* cubic ITl: DFT (PBEsol) cell volume per atom 35.4 Å³/atom; vs measured: volume = 36.99 Å³/atom (diffraction)
* Al4As2PSb in No. 8: DFT (PBE) cell volume per atom 24.5 Å³/atom
* hcp Sc, pressure: 3 GPa: PET-OMat-S (machine-learned potential) cell volume per atom 23.4 Å³/atom; vs measured: Sc (P63/mmc) at ambient pressure: volume = 24.81 Å³/atom (diffraction)
* Fe6GeSi in No. 123, -1% (001) biaxial strain: DFT (PBE) cell volume per atom 11.7 Å³/atom
* CoPt2Ni3Si6 in P4mm, -0.5% biaxial strain in the (001) plane: SevenNet-l3i5 (machine-learned potential) cell volume per atom 12.4 Å³/atom
* CoNi4Si10 in No. 166: PET-OMat-S (machine-learned potential) cell volume per atom 13.2 Å³/atom
* CaZnF4 in I41/a: PET-OMat-S (machine-learned potential) cell volume per atom 13.4 Å³/atom; vs measured: volume = 13.00 Å³/atom (diffraction)
* wurtzite SiGe in P63mc, +1% biaxial strain in the (0001) plane: Tersoff (force field) cell volume per atom 21.6 Å³/atom
* Au3K3Sb2 in No. 166, uniaxial [0001] strain of +1.5%: PET-OMat-S (machine-learned potential) cell volume per atom 32.0 Å³/atom; vs measured: unstrained Au3K3Sb2 (R-3m): volume = 29.83 Å³/atom (diffraction)
* AuCdSn2 in No. 187, uniaxial [11-20] strain of +1.2%: DFT (PBE) cell volume per atom 25.9 Å³/atom
* AlGaIn2N4 in No. 7, -1.6% (001) biaxial strain: DFT (PBEsol) cell volume per atom 12.7 Å³/atom
* AuCu3O8 in No. 38: PBE+D3(BJ) cell volume per atom 11.0 Å³/atom
* TaWNb2P4 in Amm2: r2SCAN meta-GGA cell volume per atom 15.5 Å³/atom
* Ga2ScB3N6 in P3m1: DFT (PBE) cell volume per atom 9.2 Å³/atom
* Nb2SSe3 in No. 156: PBE+D3(BJ) cell volume per atom 19.9 Å³/atom
* Ba3Ti2SnO9 in Cmm2, +2.4% uniaxial strain along [010]: RPBE cell volume per atom 14.5 Å³/atom
* Ge5P8Si in No. 6: MACE-MPA-0 (machine-learned potential) cell volume per atom 22.6 Å³/atom
* Ruddlesden-Popper Sr2TiO4 in I4/mmm, +1.5% biaxial strain in the (100) plane: r2SCAN meta-GGA cell volume per atom 13.9 Å³/atom; vs measured: unstrained Sr2TiO4 (I4/mmm): volume = 13.58 Å³/atom (diffraction)
* LiOSSb in No. 160: SevenNet-l3i5 (machine-learned potential) cell volume per atom 16.5 Å³/atom
* CrF8K2Mn in No. 14: PBE+U cell volume per atom 15.0 Å³/atom
* hexagonal B2V: DFT (PBEsol) cell volume per atom 7.7 Å³/atom; vs measured: volume = 7.82 Å³/atom (diffraction)
* Al6N5P in No. 8: PET-OMat-S (machine-learned potential) cell volume per atom 12.0 Å³/atom
* wurtzite InP: r2SCAN meta-GGA cell volume per atom 25.7 Å³/atom; vs measured: InP (F-43m): volume = 25.03 Å³/atom (diffraction)
* bixbyite In2O3 in Ia-3, -2% biaxial strain in the (001) plane: PET-OMAD-S (machine-learned potential) cell volume per atom 12.9 Å³/atom; vs measured: unstrained In2O3 (Ia-3): volume = 12.94 Å³/atom (diffraction)
* Cd7SSe2Te4 in No. 8, -0.8% (001) biaxial strain: SevenNet-0 (machine-learned potential) cell volume per atom 32.7 Å³/atom
* CdCs2O6Se2 in No. 166, -0.75% (10-10) biaxial strain: DFT-LDA cell volume per atom 17.4 Å³/atom; vs measured: unstrained CdCs2O6Se2 (R-3m): volume = 18.52 Å³/atom (298 K, diffraction)
* fcc Sn, uniaxial [111] strain of +2.4%: DFT-LDA (remark: doubtful: the k-mesh, or the interpolation on it, may be too coarse) cell volume per atom 26.0 Å³/atom; vs measured: unstrained Sn (I41/amd): volume = 27.06 Å³/atom (298 K, diffraction)
* AuPdTi2 in No. 25: DFT (PBEsol) cell volume per atom 15.6 Å³/atom
* MgSe2Zn in No. 160: PBEsol+D3(BJ) cell volume per atom 23.4 Å³/atom
* LaN4Y3 in No. 65, +2% (001) biaxial strain: DFT (PBEsol) cell volume per atom 15.7 Å³/atom
* Ir2NbO8Ru in No. 35, +0.5% (001) biaxial strain: DFT (PBEsol) cell volume per atom 10.9 Å³/atom
* GeNi in No. 221: DFT (PBEsol) cell volume per atom 12.6 Å³/atom; vs measured: GeNi (Pnma): volume = 13.40 Å³/atom (diffraction)